DFT results

At the r2SCAN level, ordered Ga0.25Al0.75N (P3m1) shows a calculated largest spacing between adjacent energy levels near the Fermi level of 3.907 eV and a calculated electronic gap between occupied and empty levels of 3.907 eV. As measured, Ga0.25Al0.75N (alloy, wurtzite, P63mc) has a band gap of 5.25 eV (film, 300 K, deep-UV photoluminescence).
At the PBE level, K2TiF6 (potassium hexafluorotitanate) (P-3m1) shows a ΔE_f of -3.2 eV atom⁻¹.
At the rSCAN level, TiVGe4 (F222) shows a calculated band gap of 0.0 eV.
According to PBEsol, Mn2S3O (Pmn21) (remark: not the ground state) has an average volume per atom of 15 A^3/atom.
At the PBE+D3(BJ) level, a neutral Se vacancy (site 2 of 3) in Ga4Se3S (P3m1) (under -2.4% of biaxial strain in the (0001) plane, 32-atom cell) shows an avg. 1NN radial relaxation around the defect (+ outward, − inward) of -0.253 Å and a max. displacement of host atoms of 0.263 Å.
According to HSE06@PBE, a (010) slab of AlAs5Ga3In (Cm) (6.2 Å film) has an electron affinity of 4.5 eV.
According to r²SCAN+rVV10, a two-dimensional crystal of CdCl2-type cobalt chloride (2 layers) has a calculated band gap of 1.5 eV. When CoCl2 (R-3m) is measured, the band gap is 3.9 eV (film, 1 layer, scanning tunnelling spectroscopy at low temperature).
At the HSE06+D4 level, the (101) surface of LiCuS (P42/mmc) (12.7 Å film) shows a calculated band gap of 2.2 eV. Experimentally, LiCuS (phase not stated) has an optical gap of 2.0 eV (indirect transition assumed, sputtered film, optical transmission and reflection).
At the PBE level, ordered AlP0.4As0.6 (R3m) shows a unit-cell parameter a of 3.988 Å, a c of 48.85 Å, a mass per unit volume of 3.122 g/cm3, an average distance from each atom to its closest neighbor of 2.422 Å and a closest atom–atom distance of 2.387 Å.
At the r2SCAN level, Cu3SbSe4 (I-42m) shows a unit-cell parameter a of 5.661 Å and a c of 11.30 Å. Measurements on Cu3SbSe4 (I-42m) find a = 5.654, c = 11.256 Å (298 K).
According to PBEsol, SnGeSi2O8 (Pmmm) has an average volume per atom of 9 A^3/atom.
According to r2SCAN, a (010) slab of MgV2O6 (magnesium metavanadate) (C2/m) (3.5 Å film) has a γ_surf of 0.4 J/m².
At the PET-OMat-S (machine-learned potential) level, SnSi3C4 (P-43m) shows a modulus of rigidity (Hill average) of 149.5 GPa, an isotropic Young's modulus in the Voigt–Reuss–Hill (VRH) scheme of 351.0 GPa, a maximum phonon frequency at Γ (simulation cell) of 786.6 cm-1, an enthalpy of mixing ΔH_mix from the F-43m end members SiC and SnC of 97.42 meV per atom, a polycrystalline Poisson's ratio ν (Hill average) of 0.174 and a H_V (empirical estimate) of 22.57 GPa.
At the PBEsol level, a neutral boron interstitial in AlB2-type tantalum diboride (24-atom cell) shows a DOS near E_F (about ±0.4 eV) of 0.263 states/eV per atom.
At the r2SCAN level, the (110) surface of chalcopyrite AgAlSe2 (I-42d) (10.7 Å film) shows an electron affinity of 3.9 eV.
According to HSE06@PBE, a (100) slab of CN4Si2 (Aea2) (8.3 Å film) has an electron affinity of 2.4 eV.
According to PBEsol, La3NbO7 (Cmcm) has an average volume per atom of 15 A^3/atom. In the lab, it shows a volume of 15.01 Å³/atom (diffraction).
According to PBE+D3(BJ), Nb2S6Sn (C2/m) has a unit-cell parameter a of 11.32 Å, a length of lattice vector b of 3.203 Å, a c of 10.19 Å, a mass per unit volume of 4.681 g/cm3, an average distance from each atom to its closest neighbor of 2.502 Å and a lattice angle β of the conventional cell of 107.4 deg.
According to r2SCAN, B1 barium sulfide has an average volume per atom of 33 A^3/atom. As measured, it has a volume of 32.58 Å³/atom (diffraction).
According to r2SCAN, a (100) slab of AuCuSn (I4/mmm) (8.1 Å film) (remark: doubtful: it includes the strain energy of another functional's geometry) has a γ_surf of 0.8 J/m².
According to PET-OMat-S (machine-learned potential), Al2GaInTe4 (I222) has a ΔE_f of -0.2 eV atom⁻¹.
According to revPBE, a neutral vacant platinum site in PtGe2 (platinum digermanide) (Pnnm) (24-atom cell, Ge-rich) (remark: doubtful: it includes the strain energy of another functional's geometry) has an E_form of 1.1 eV.
According to MACE-MPA-0 (machine-learned potential), N5Ti3VZr (I4mm) has a wavenumber of the lowest-lying optical phonon at the Brillouin zone centre (negative if imaginary) of 103.1 cm-1.
According to PBE, Ag3In3Mg2 (P-6m2) (remark: doubtful) has a DOS near E_F (about ±0.4 eV) of 0.343 states/eV per atom.